In experiments on PtYSb (F-43m), the band gap is 0.16 eV (high-temperature resistivity).
Task: estimate the r²SCAN result for half-Heusler PtYSb.
Answer: calculated band gap 0.44 eV

Q: What does r²SCAN give for PtTiSi4 [Amm2] (fixed TiNiSi4 cell)?
A: The calculated band gap is 0.00 eV.

Task: estimate the GGA-PBEsol result for Ge3N4 [P31c] (+2% biaxial strain in the (10-10) plane, other dimensions held).
Answer: calculated band gap 1.82 eV

Q: What does r²SCAN give for LiAu3 [I4/mmm]?
A: The calculated band gap is 0.00 eV.

In the lab, ZnO (F-43m) shows a band gap of 3.27 eV (zinc blende).
Q: What does r²SCAN give for zinc-blende ZnO?
A: The calculated band gap is 1.06 eV.

Q: What does PBE0@PBE give for Ga2InN3 [P3m1]?
A: The calculated band gap is 1.88 eV.

Q: What does SCAN give for Mo2Co [I4/mcm]?
A: The calculated band gap is 0.00 eV.

Task: estimate the r2SCAN+rVV10 result for NbTaCs2O6 [P4/mmm].
Answer: calculated band gap 1.72 eV

Task: estimate the LDA (VWN) result for GeBi3SbTe7 [P3m1] (at 2 GPa).
Answer: calculated band gap 0.22 eV

Task: estimate the GGA-PBE result for Al2YLaO6 [I-42m] (biaxially strained by +1.6% in the (001) plane).
Answer: calculated band gap 3.83 eV

Task: estimate the revPBE result for TiSi3O8 [P3].
Answer: calculated band gap 4.31 eV

As measured, unstrained SiC (4H, P63mc) has a band gap of 3.27 eV (298 K).
Q: What does GFN1-xTB (tight binding) give for 4H-SiC [P63mc] (biaxially strained by -2.4% in the (0001) plane)?
A: The calculated band gap is 2.26 eV.

Task: estimate the GW (G0W0@PBE) result for NbScCa2O6 [P4/mmm] (at 4.5 GPa).
Answer: calculated band gap 2.80 eV

Experimentally, Al0.5In0.5P (alloy, F-43m) has a smallest direct gap of 2.61 eV (film, 6e+17 carriers per cm³, p-type cladding layer in laser structure, photoreflectance).
Q: What does PBEsol+SOC give for AlInP2 [P-4m2]?
A: The calculated band gap is 1.44 eV.

Q: What does PBE0 give for In2NAs [Pmn21] (remark: doubtful: the step to a band edge, which was taken from another method's bands, may not hold here)?
A: The calculated band gap is 0.00 eV.

Task: estimate the GW (G0W0@PBE) result for Ga3InTe4 [P3m1].
Answer: calculated band gap 0.73 eV

Task: estimate the GGA-PBEsol result for TaTi3Si4 [Pmmm] (ε_[001] = -2.4%, uniaxial).
Answer: calculated band gap 0.00 eV

Q: What does HSE06@PBE give for ZnMg2O3 [P-3m1] ((0001) biaxial strain, ε∥ = +2.4%, ε⊥ = 0)?
A: The calculated band gap is 4.91 eV.

Task: estimate the PW91 result for ZnCoO2 [P3m1] (remark: not the ground state).
Answer: calculated band gap 0.00 eV

Q: What does GGA-PBE give for BiCuO2 [P4mm]?
A: The calculated band gap is 0.00 eV.

Q: What does GGA-PBEsol give for ScBaSiH [P-6m2]?
A: The calculated band gap is 0.00 eV.

Q: What does HSE give for Al4Sb3As [Amm2] (+1.6% biaxial strain in the (001) plane, other dimensions held)?
A: The calculated band gap is 0.87 eV.

Q: What does PBE0 give for KNO2 [Imm2]?
A: The calculated band gap is 5.18 eV.

Task: estimate the HSE06@PBE result for Ga3AlIn2N6 [P31m] (-1.5% uniaxial strain along [1-100]).
Answer: calculated band gap 2.36 eV

Q: What does HSE06@PBE give for wurtzite GeC?
A: The calculated band gap is 3.23 eV.

Q: What does GGA-PBE give for CuCoGeSi [Pm] (ε = +1.6% along [010], all other strain components zero)?
A: The calculated band gap is 0.00 eV.

Q: What does GW (G0W0@PBE) give for ScInN2 [P3m1] (+1.5% biaxial strain in the (0001) plane)?
A: The calculated band gap is 2.03 eV.

Q: What does GGA-PBE give for Mg2Co3Fe3C2 [P4mm] (fixed Fe3Co3Zn2C2 cell)?
A: The calculated band gap is 0.00 eV.

Task: estimate the HSE06@PBE result for AlLuO3 [R3c].
Answer: calculated band gap 6.98 eV

Q: What does RPBE give for WNb [Pm-3m]?
A: The calculated band gap is 0.00 eV.

Q: What does GGA-PBEsol give for Au4V [I4/m] (remark: not the ground state)?
A: The calculated band gap is 0.00 eV.

Q: What does HSE give for a two-dimensional (2D) nanosheet of MgH2O2?
A: The calculated band gap is 4.67 eV.